DFT results

LDA gives VNbTi2Se8 in Pmmm an enthalpy of formation of -0.83 eV per atom.
GGA-PBEsol predicts that CsGeFI2 in P4/mmm has a hole eff. mass (directional harmonic avg.) of 0.070 m_e, a Voigt–Reuss–Hill shear modulus of 15.47 GPa, an E_VRH of 39.37 GPa, an elastic stiffness constant C11 of 58.10 GPa and an elastic stiffness constant C12 of 6.16 GPa.
PW91 gives ordered TaW0.5Mo1.5 in Amm2 a DOS within ~0.2 eV of EF of 0.510 states/eV per atom.
GGA-PBEsol gives a nanosheet of As (uniaxially strained in-plane by +1%, normal to a shortest lattice vector) (remark: doubtful: the gap is so narrow that the bands may be inverted) an electron band mass of 0.40 m_e.
SCAN gives L12 TiCo3 in Pm-3m (remark: doubtful) a DOS within ~0.2 eV of EF of 0.474 states/eV per atom, a ⟨vF⟩ of 3.247 10⁵ m/s, a spin polarisation in the vicinity of the Fermi level of -87.94 % and a maximum atom-resolved spin moment of 1.283 Bohr magnetons.
GGA-PBEsol gives beta-CuPd a length of lattice vector a of 2.962 angstrom, a ρ of 10.87 g/cm^3 and a mean nearest-neighbour distance of 2.565 angstrom. As measured, it has a = 2.989 Å (B2 (CsCl type)).
MACE-MPA-0+D3(BJ) (machine-learned potential) predicts that AlScO3 in C2/m has a wavenumber of the lowest-lying optical phonon at the Brillouin zone centre (negative if imaginary) of 131.5 cm^-1.
r2SCAN+D3(BJ) predicts that HgCd2Se3 in P3m1 has a V/N of 28.6 A^3/atom.
rev-vdW-DF2 gives MoWSe2Te2 in P3m1 (biaxially strained by -2% in the (0001) plane) an electron band mass of 0.48 m_e.
MACE-MPA-0 (machine-learned potential) gives L12 Pd3Fe (biaxially strained by +2.4% in the (110) plane) an E_strain of 16.72 meV atom⁻¹ and a mean in-plane stress (negative in compression) of 7.285 GPa.
GGA-PBE gives AlCu2Ru2 in I4/mmm a V/N of 13.1 A^3/atom.
GGA-PBEsol gives Al2Ga4N3P3 in Cm (biaxially strained by -1.5% in the (100) plane) a length of lattice vector a of 13.11 angstrom, a unit-cell edge length b of 3.454 angstrom, a c of 8.197 angstrom, a ρ of 4.339 g/cm^3, a mean nearest-neighbour distance of 2.055 angstrom and a minimum first-shell distance around Ga of 1.980 angstrom.
PET-OMat-S+D3(BJ) (machine-learned potential) gives Hg4Te3Se in P-43m a V/N of 33.8 A^3/atom.
GGA-PBE gives Ti2ZrHfO8 in Pmm2 (under 5 GPa pressure) a computed direct band gap of 2.259 eV.
GGA-PBEsol predicts that Zn2MgTe3 in P3m1 (biaxially strained by +0.8% in the (11-20) plane) has an E_strain of 0.868 meV atom⁻¹ and a mean in-plane stress (negative in compression) of 0.638 GPa.
r²SCAN gives InP in Pa-3 (constrained to the InAs lattice) (remark: without LO-TO splitting) a highest Γ-point phonon frequency of 291 cm^-1. When unstrained InP (zinc blende (B3), F-43m) is measured, the highest zone-centre phonon is 306.9 cm⁻¹ (confocal micro-Raman).
MACE-MPA-0 (machine-learned potential) predicts that FeGeSSe in Pmc21 (remark: not the ground state) has a Voigt–Reuss–Hill shear modulus of 20.73 GPa, an E_VRH of 52.79 GPa, a highest Gamma-point phonon wavenumber of the calculated cell of 279.5 cm^-1, a Hill-averaged Poisson ratio of 0.273, a speed of sound (longitudinal, polycrystalline) of 3.623 km/s and a transverse elastic wave velocity in the polycrystal of 2.024 km/s.
LDA predicts that RuNi in P4/mmm has a V/N of 11.6 A^3/atom.
GGA-PBE predicts that CsCl-type RuSc (biaxially strained by -1.5% in the (001) plane) has a wavenumber of the lowest-lying optical phonon at the Brillouin zone centre (negative if imaginary) of 215.2 cm^-1.
LDA predicts that Ni3Fe3Se8 in C2/m (-4.5% (001) biaxial strain, out-of-plane dimension fixed) has a mean nearest-neighbour distance of 2.266 angstrom, a minimum first-shell distance around Se of 2.238 angstrom and a d_max from Se to its first coordination shell of 2.417 angstrom.
PET-OMat-S (machine-learned potential) gives K3BaSe2Br in P4/mmm a V/N of 41.5 A^3/atom.
HSE gives GaAlN2 in P3m1 (+0.5% biaxial strain in the (0001) plane) a computed Eg of 4.09 eV.
GGA-PBEsol gives ZnPdPtCo in Pmm2 (biaxially strained by -1% in the (100) plane) a net magnetic moment μ of 0.58 Bohr magnetons per atom.
GGA-PBE gives MoNbCN in P4/mmm an enthalpy of formation of -0.37 eV per atom.